{"compound": "Cd2Al2SiGeO8F2", "space_group": "C2", "system": "-2.4% strain applied along the [010] axis", "method": "PET-OMAD-S (machine-learned potential)", "mean atomic volume [Å³/atom]": 10.9}
{"compound": "TaW3S7Te", "space_group": "P3m1", "method": "HSE06+D3(BJ)", "mean atomic volume [Å³/atom]": 17.8}
{"compound": "NbVCo6", "space_group": "P-6m2", "method": "PBEsol", "mean atomic volume [Å³/atom]": 11.0}
{"compound": "ZrTiSe2S2", "space_group": "P2/m", "system": "(100) biaxial strain, ε = -0.75%", "method": "HSE06+D3", "mean atomic volume [Å³/atom]": 22.5}
{"compound": "Lu2SSe2", "space_group": "C2/m", "system": "C2/m order", "method": "r2SCAN", "mean atomic volume [Å³/atom]": 26.6}
{"compound": "HfZrB4", "space_group": "P6/mmm", "system": "(10-10) biaxial strain, ε = -1%", "method": "OFR2", "mean atomic volume [Å³/atom]": 9.9}
{"compound": "V2MoO8", "space_group": "C2/m", "experiment": "V2MoO8 (Cmm2): volume = 13.18 Å³/atom (diffraction)", "method": "PET-OMAD-S (machine-learned potential)", "mean atomic volume [Å³/atom]": 12.4}
{"compound": "Zn3Hg5Se4Te4", "space_group": "P3m1", "system": "ordered Cm structure with 50% unlike-atom pairs", "method": "PET-MAD-S 1.6 (machine-learned potential)", "mean atomic volume [Å³/atom]": 29.9}
{"compound": "spinel zinc gallium oxide", "system": "+0.8% strain applied along the [001] axis", "method": "r2SCAN", "mean atomic volume [Å³/atom]": 10.4}
{"compound": "PbZn2O3", "space_group": "Immm", "method": "PBEsol", "mean atomic volume [Å³/atom]": 12.5}
{"compound": "MgSn2As2", "space_group": "Cmc21", "system": "-1% uniaxial strain along [100]", "method": "PET-OMat-S+D3(BJ) (machine-learned potential)", "mean atomic volume [Å³/atom]": 23.9}
{"compound": "Lu4AsTe3", "space_group": "Cmmm", "method": "PET-OMAD-S (machine-learned potential)", "mean atomic volume [Å³/atom]": 26.1}
{"compound": "Ir5CoAl4", "space_group": "P4/mmm", "system": "(001) biaxial strain, ε = +0.5%", "method": "MACE-MPA-0 (machine-learned potential)", "mean atomic volume [Å³/atom]": 13.6}
{"compound": "Fe3Ni2", "space_group": "P4/mmm", "system": "+0.8% strain applied along the [100] axis", "method": "r2SCAN", "mean atomic volume [Å³/atom]": 11.4}
{"compound": "foordite tin niobate", "system": "(001) biaxial strain, ε = +4.5%", "experiment": "unstrained SnNb2O6 (C2/c): volume = 12.87 Å³/atom (diffraction)", "method": "r2SCAN", "mean atomic volume [Å³/atom]": 13.8}
{"compound": "Y2Zn2Cu", "space_group": "C2/m", "method": "HSE06", "mean atomic volume [Å³/atom]": 21.1}
{"compound": "Hg3MgS4", "space_group": "Amm2", "method": "PBEsol", "mean atomic volume [Å³/atom]": 24.7}
{"compound": "LiAgPbN2", "space_group": "P-4m2", "method": "SevenNet-l3i5 (machine-learned potential)", "mean atomic volume [Å³/atom]": 15.8}
{"compound": "In3Al2BP6", "space_group": "P3m1", "system": "at 1.5 gigapascals", "method": "r2SCAN", "mean atomic volume [Å³/atom]": 21.2}
{"compound": "Ti2TaNbO8", "space_group": "Pnc2", "system": "at 12 gigapascals", "method": "r2SCAN", "mean atomic volume [Å³/atom]": 10.5}
{"compound": "AlAsSiS", "space_group": "P3m1", "system": "-0.5% biaxial strain in the (0001) plane", "method": "PET-OMAD-S+D3(BJ) (machine-learned potential)", "remark": "doubtful: it relaxed to a cell whose proportions differ from the given one's by over 8%", "mean atomic volume [Å³/atom]": 20.5}
{"compound": "Cd3HgZn4Se8", "space_group": "R3m", "system": "at 1.5 gigapascals", "method": "Stillinger-Weber (force field)", "mean atomic volume [Å³/atom]": 24.5}
{"compound": "auric chloride", "space_group": "P2_1/c", "system": "(001) biaxial strain, ε = +0.75%", "experiment": "unstrained AuCl3 (P21/c): volume = 26.81 Å³/atom (diffraction)", "method": "PET-MAD-S 1.6+D3(BJ) (machine-learned potential)", "mean atomic volume [Å³/atom]": 25.7}
{"compound": "Sb2O2Se", "space_group": "Immm", "method": "PET-OMAD-S (machine-learned potential)", "mean atomic volume [Å³/atom]": 20.4}
{"compound": "PbSiOSe2", "space_group": "P2_12_12_1", "method": "r2SCAN", "mean atomic volume [Å³/atom]": 25.1}
{"compound": "Ni6In2BiSb", "space_group": "P-6m2", "method": "optPBE-vdW", "mean atomic volume [Å³/atom]": 16.6}
{"compound": "Ba2FePbO6", "space_group": "Fm-3m", "method": "PBEsol", "remark": "not the ground state", "mean atomic volume [Å³/atom]": 13.7}
{"compound": "Sr2HfTiO6", "space_group": "I4/m", "method": "PBEsol", "mean atomic volume [Å³/atom]": 12.6}
{"compound": "Pd2AsTe3", "space_group": "P-3m1", "method": "r2SCAN", "mean atomic volume [Å³/atom]": 23.5}
{"compound": "Hf2S3Se", "space_group": "Cm", "method": "MACE-MPA-0+D3(BJ) (machine-learned potential)", "remark": "doubtful: it relaxed to a cell whose proportions differ from the given one's by over 8%", "mean atomic volume [Å³/atom]": 24.5}
{"compound": "Sc2Cr2CSi2", "space_group": "C2/m", "system": "at 12 gigapascals", "method": "r2SCAN", "mean atomic volume [Å³/atom]": 13.3}
{"compound": "silver metagermanate", "space_group": "Imm2", "method": "MACE-MPA-0 (machine-learned potential)", "mean atomic volume [Å³/atom]": 15.2}